Calculated properties

Experimentally, GeTe (R3m) at ambient pressure has a shear modulus of 23.4 GPa (ultrasonic pulse-echo time of flight) and a Young's modulus of 50.9 GPa (resonant ultrasound spectroscopy at room temperature). We ran PET-OMAD-S (machine-learned potential) on α-germanium monotelluride (space group R3m, No. 160) (at 4.5 GPa) (remark: doubtful) and found that its Voigt–Reuss–Hill shear modulus is 34.06 GPa, its Hill-averaged Young's modulus is 88.86 GPa, its single-crystal elastic constant C11 is 122.2 GPa, its single-crystal elastic constant C12 is 40.00 GPa, its single-crystal elastic constant C13 is 65.92 GPa and its single-crystal elastic constant C33 is 93.93 GPa. When ZnSe (zincblende, F-43m) at ambient pressure is measured, the band gap is 2.67 eV. When zinc-blende ZnSe (space group F-43m) (at 1.5 GPa) is calculated with B3PW91, the computed smallest direct gap is 2.656 eV.